Calculated properties

Crystal & Space group & Case & Functional & Remark & Result & experiment \\
\hline
HgPb$_3$Se$_4$ & P1 & - & r2SCAN & - & electron effective mass 0.28 m_e & - \\
C$_6$H$_4$Br$_2$O$_2$Se & Pc & - & CHGNet 0.3.0+D3(BJ) (machine-learned potential) & without LO-TO splitting & top zone-centre optical mode 3036 cm-1 & - \\
CsKZn2As2 & P-3m1 & - & HSE06 & - & electron effective mass 0.10 m_e & - \\
AlIn$_2$BN$_4$ & Amm2 & - & r2SCAN & - & median ħω of optical transitions 6.367 eV & - \\
C$_4$H$_4$I$_2$ZnN$_2$ & C2/c & - & HSE06+D3(BJ) & - & calculated smallest direct gap 2.749 eV & - \\
InAu$_4$ & I4/m & - & HSE06 & - & volume 18.2 A^3/atom & - \\
Ag$_2$Tl$_2$SeS & Pmma & - & HSE06 & - & calculated bandgap energy 1.05 eV & - \\
δ-GaSe & P6$_3$mc & uniaxial [1$\bar{1}$00] strain of -1.2% & r2SCAN+D3(BJ) & - & volume 24.3 A^3/atom & unstrained GaSe (P63mc): volume = 24.41 Å³/atom (diffraction) \\